In the lab, InMnNi2 (Fm-3m) shows a saturation moment per atom of 1.11 μB (L2_1). revPBE predicts that Heusler InMnNi2 has a net magnetic moment μ of 1.08 μB/atom.
PBE+D3 predicts that alpha-dicobalt silicide has a net magnetic moment μ of 0.15 μB/atom.
Measurements on CrSb2 (I4/mcm) find a saturation moment per atom of 0.4 μB (saturation moment). RPBE predicts that chromium diantimonide (Pnnm) (remark: in its own antiferromagnetic order) has a net magnetic moment μ of 0.00 μB/atom.
r²SCAN0 predicts that Al4W (Cm) has a net magnetic moment μ of 0.04 μB/atom.
As measured, FeSi (phase not stated) has a saturation moment per atom of 0.1 μB (5 K, disordered alloy, per Fe atom, magnetisation measurements). r²SCAN-L predicts that ε-iron monosilicide has a net magnetic moment μ of 0.00 μB/atom.
PBE+D3 predicts that La3Se4 (I-43d) has a net magnetic moment μ of 0.00 μB/atom.
B3LYP gives CdYb2S4 thiospinel (remark: in its own antiferromagnetic order) a net magnetic moment μ of 0.00 μB/atom.
As measured, Os4EuSb12 (Im-3) has a saturation moment per atom of 0.3529 μB (1.8 K, magnetisation). HSEsol predicts that skutterudite Os4EuSb12 (remark: in its own antiferromagnetic order) has a net magnetic moment μ of 0.00 μB/atom.
optB86b-vdW predicts that C15 Ru2La has a net magnetic moment μ of 0.00 μB/atom.
r²SCAN+rVV10 predicts that scheelite lithium gadolinium tetrafluoride (remark: in its own antiferromagnetic order) has a net magnetic moment μ of 0.00 μB/atom.
LAK gives Pb2V3O18Se5 (Pnma) (remark: in its own antiferromagnetic order) a net magnetic moment μ of 0.00 μB/atom.
r²SCAN+D3 predicts that PtCe (Cmcm) has a net magnetic moment μ of 0.52 μB/atom.